DFT results

According to PBE+D3(BJ), BiSbSeTe2 (R3m) has a length of lattice vector a of 4.243 Å, a cell length c of 29.54 Å, a mass density of 7.193 g/cm^3 and a ⟨dNN⟩ of 3.018 Å. According to DFT (r2SCAN), Ag2Cu3InSn2 (Pm) ((100) in-plane biaxial strain of -1%) has a length of lattice vector a of 5.411 Å, a lattice constant b of 4.150 Å, a cell length c of 6.400 Å, a mass density of 8.829 g/cm^3, a ⟨dNN⟩ of 2.648 Å and a min. Cu–1NN distance of 2.491 Å. At the DFT-PBEsol level, CaPb2Ti3O9 (P4mm) shows a length of lattice vector a of 3.861 Å, a cell length c of 12.28 Å, a mass density of 6.734 g/cm^3 and a ⟨dNN⟩ of 1.997 Å. According to DFT-PBEsol, Mo (Im-3m) (at 8 GPa) has a length of lattice vector a of 3.103 Å, a mass density of 10.67 g/cm^3, a ⟨dNN⟩ of 2.687 Å, a min. Mo–1NN distance of 2.687 Å, a distance from molybdenum to the furthest atom in its first coordination sphere of 2.687 Å and a relative volume change of -2.657 %. Measurements on Mo (Im-3m) at ambient pressure find a = 3.14 Å and a density of 10220 kg/m³ (>99% pure). According to DFT-PBEsol, CoNi3 (R-3m) (-1% uniaxial strain along [0001]) has a length of lattice vector a of 2.449 Å, a cell length c of 23.81 Å, a mass density of 9.464 g/cm^3, a ⟨dNN⟩ of 2.431 Å, a min. Co–1NN distance of 2.426 Å and a distance from cobalt to the furthest atom in its first coordination sphere of 2.449 Å. At the DFT-PBEsol level, BaSrHf2O6 (R3m) shows a length of lattice vector a of 5.843 Å, a cell length c of 14.32 Å, a mass density of 7.973 g/cm^3 and a ⟨dNN⟩ of 2.219 Å. According to DFT (r2SCAN), GeAs2S2Te2 (Imm2) has a length of lattice vector a of 5.427 Å, a lattice constant b of 5.726 Å, a cell length c of 11.38 Å, a mass density of 5.089 g/cm^3, a ⟨dNN⟩ of 2.423 Å and a min. Ge–1NN distance of 2.226 Å. At the r2SCAN+D3(BJ) level, paraelectric antimony sulfoiodide (Pnma) shows a length of lattice vector a of 8.643 Å, a lattice constant b of 4.080 Å, a cell length c of 10.25 Å, a mass density of 5.159 g/cm^3 and a ⟨dNN⟩ of 2.687 Å. Experimentally, it has a = 8.52, b = 4.1, c = 10.13 Å (diffraction, on the paper's own axes) and a density of 5.33 g/cm³ (308 K, X-ray). According to DFT-PBEsol, lithium nitride (Li3N) (P6/mmm) ((0001) in-plane biaxial strain of -1%) has a length of lattice vector a of 3.573 Å, a cell length c of 3.853 Å, a mass density of 1.358 g/cm^3, a ⟨dNN⟩ of 1.995 Å, a min. Li–1NN distance of 1.926 Å and a distance from lithium to the furthest atom in its first coordination sphere of 2.063 Å. In the lab, unstrained Li3N (P6/mmm) shows a = 3.648, c = 3.875 Å (293 K, powder X-ray diffraction) and a density of 1.27 g/cm³. At the DFT-PBEsol level, ordered In0.5Al0.5P0.5As0.5 (R3m) ((10-10) in-plane biaxial strain of -2%) shows a length of lattice vector a of 4.102 Å, a cell length c of 19.70 Å, a mass density of 4.379 g/cm^3, a ⟨dNN⟩ of 2.444 Å, a min. As–1NN distance of 2.416 Å and a distance from arsenic to the furthest atom in its first coordination sphere of 2.553 Å. According to DFT-PBEsol, Rb4NCl (C2/m) ((001) in-plane biaxial strain of -2.4%) has a length of lattice vector a of 14.62 Å, a lattice constant b of 4.411 Å, a cell length c of 8.286 Å, a mass density of 2.466 g/cm^3, a ⟨dNN⟩ of 2.878 Å and a min. N–1NN distance of 2.770 Å. According to DFT-PBEsol, a sheet of NbWSe3S has a length of lattice vector a of 6.632 Å, a lattice constant b of 11.52 Å, a ⟨dNN⟩ of 2.480 Å, a thickness d from the bottommost to the topmost atom of 3.391 Å, a min. S–1NN distance of 2.404 Å and a distance from sulfur to the furthest atom in its first coordination sphere of 2.451 Å. According to PBE+D3(BJ), AlBN2 (P-6m2) has a length of lattice vector a of 2.868 Å, a mass density of 2.246 g/cm^3, a ⟨dNN⟩ of 1.656 Å, a min. N–1NN distance of 1.656 Å and a distance from nitrogen to the furthest atom in its first coordination sphere of 1.656 Å. At the DFT-PBEsol level, MnFe6Pt (P4/mmm) (uniaxial strain ∥ [110]: -1%) shows a length of lattice vector a of 4.023 Å, a cell length c of 5.771 Å, a mass density of 10.40 g/cm^3, a ⟨dNN⟩ of 2.454 Å, a min. Mn–1NN distance of 2.521 Å and a distance from manganese to the furthest atom in its first coordination sphere of 2.521 Å. According to PBE+D3(BJ), ordered RuCl0.5Br2.5 (Amm2) (uniaxial strain ∥ [100]: -0.5%) has a length of lattice vector a of 5.765 Å, a lattice constant b of 11.10 Å, a cell length c of 6.328 Å, a mass density of 5.222 g/cm^3, a ⟨dNN⟩ of 2.448 Å and a min. Br–1NN distance of 2.486 Å. At the PBE+U level, Ba3GdRhO6 (R-3c) shows a length of lattice vector a of 10.37 Å and a cell length c of 11.73 Å. At the PBE+D3(BJ) level, PbGeCS (P3m1) ((0001) in-plane biaxial strain of -0.5%) shows a length of lattice vector a of 3.379 Å, a cell length c of 8.045 Å, a mass density of 6.762 g/cm^3, a ⟨dNN⟩ of 2.291 Å, a min. Pb–1NN distance of 2.640 Å and a distance from lead to the furthest atom in its first coordination sphere of 2.640 Å. At the DFT-PBEsol level, TiTaSi4 (Amm2) (+1.5% biaxial strain in the (001) plane) shows a length of lattice vector a of 3.629 Å, a lattice constant b of 3.581 Å, a cell length c of 13.36 Å, a mass density of 6.523 g/cm^3, a ⟨dNN⟩ of 2.530 Å and a min. Si–1NN distance of 2.425 Å. At the DFT-PBE level, a sheet of ReSTe shows a length of lattice vector a of 3.261 Å, a ⟨dNN⟩ of 2.516 Å and a thickness d from the bottommost to the topmost atom of 3.523 Å. At the DFT-PBEsol level, iron digermanide (FeGe2) (Fmmm) ((001) in-plane biaxial strain of -2%) shows a length of lattice vector a of 4.940 Å, a lattice constant b of 8.068 Å, a cell length c of 8.082 Å, a mass density of 8.293 g/cm^3, a ⟨dNN⟩ of 2.480 Å and a min. Ge–1NN distance of 2.484 Å. In the lab, unstrained FeGe2 (tetragonal, I4/mcm) shows a density of 7.7 g/cm³. According to DFT-PBEsol, ordered InGa0.5Al0.5S3 (P-6m2) (P = 1 GPa) has a length of lattice vector a of 3.932 Å, a cell length c of 15.24 Å, a mass density of 4.221 g/cm^3, a ⟨dNN⟩ of 2.419 Å, a min. Ga–1NN distance of 2.270 Å and a distance from gallium to the furthest atom in its first coordination sphere of 2.488 Å. At the DFT-PBE level, ScBAs2 (Cm) shows a length of lattice vector a of 15.41 Å, a lattice constant b of 3.452 Å, a cell length c of 8.264 Å, a mass density of 4.872 g/cm^3, a ⟨dNN⟩ of 2.241 Å and a β (conventional cell) of 106.9 deg. According to DFT-PBEsol, FeCoGa2 (P4/mmm) (uniaxial strain ∥ [110]: -2.4%) has a length of lattice vector a of 2.812 Å, a cell length c of 5.770 Å, a mass density of 9.258 g/cm^3, a ⟨dNN⟩ of 2.435 Å, a min. Fe–1NN distance of 2.434 Å and a distance from iron to the furthest atom in its first coordination sphere of 2.474 Å. At the DFT-PBE level, NdGeSi (Imma) ((001) in-plane biaxial strain of -4.5%) shows a length of lattice vector a of 3.950 Å, a lattice constant b of 4.091 Å, a cell length c of 15.58 Å, a mass density of 6.463 g/cm^3, a ⟨dNN⟩ of 2.652 Å and a min. Si–1NN distance of 2.342 Å. At the DFT-PBE level, KSrCO3F (P-6m2) ((11-20) in-plane biaxial strain of +3%) shows a length of lattice vector a of 5.424 Å, a cell length c of 4.909 Å, a mass density of 2.800 g/cm^3, a ⟨dNN⟩ of 1.876 Å, a min. C–1NN distance of 1.302 Å and a distance from carbon to the furthest atom in its first coordination sphere of 1.309 Å. Measurements on unstrained KSrCO3F (P-6m2) find a = 5.26, c = 4.696 Å. According to rVV10, BiSbAs2O8 (Pm) has a length of lattice vector a of 4.823 Å, a lattice constant b of 7.245 Å, a cell length c of 5.210 Å, a mass density of 5.584 g/cm^3, a ⟨dNN⟩ of 1.792 Å and a β (conventional cell) of 96.26 deg. At the DFT (r2SCAN) level, hcp iridium (P63/mmc) ((0001) in-plane biaxial strain of -1%) shows a length of lattice vector a of 2.708 Å, a cell length c of 4.468 Å, a mass density of 22.49 g/cm^3, a ⟨dNN⟩ of 2.708 Å, a min. Ir–1NN distance of 2.708 Å and a distance from iridium to the furthest atom in its first coordination sphere of 2.727 Å. Experimentally, unstrained Ir (ccp, Fm-3m) has a density of 22.65 g/cm³ (293 K). At the DFT-PBE level, Ni3Cu3Sn2 (R-3m) (P = 10 GPa) shows a length of lattice vector a of 4.165 Å, a cell length c of 20.63 Å, a mass density of 9.708 g/cm^3, a ⟨dNN⟩ of 2.542 Å, a min. Sn–1NN distance of 2.536 Å and a distance from tin to the furthest atom in its first coordination sphere of 2.984 Å. According to DFT (r2SCAN), LuRu3B2 (P6/mmm) ((0001) in-plane biaxial strain of +3%) has a length of lattice vector a of 5.609 Å, a cell length c of 2.955 Å, a mass density of 10.31 g/cm^3, a ⟨dNN⟩ of 2.319 Å, a min. Lu–1NN distance of 2.955 Å and a distance from lutetium to the furthest atom in its first coordination sphere of 3.238 Å. In experiments on unstrained LuRu3B2 (P6/mmm), a = 5.439, c = 3.016 Å (diffraction). At the DFT-PBEsol level, ordered Sn0.125Ge0.75Si0.125 (P3m1) (uniaxial strain ∥ [0001]: +1.5%) shows a length of lattice vector a of 4.049 Å, a cell length c of 13.54 Å, a mass density of 5.032 g/cm^3, a ⟨dNN⟩ of 2.480 Å, a min. Ge–1NN distance of 2.457 Å and a distance from germanium to the furthest atom in its first coordination sphere of 2.573 Å. According to r2SCAN+rVV10, ordered Ge1.5Si0.5C (P3m1) (P = 0.5 GPa) has a length of lattice vector a of 3.040 Å, a cell length c of 11.40 Å, a mass density of 4.912 g/cm^3, a ⟨dNN⟩ of 1.974 Å, a min. Ge–1NN distance of 1.973 Å and a distance from germanium to the furthest atom in its first coordination sphere of 2.511 Å. At the PBE+U level, AgMnCu2F7 (C2/m) shows a length of lattice vector a of 11.13 Å, a lattice constant b of 7.285 Å, a cell length c of 3.936 Å and a β (conventional cell) of 100.9 deg.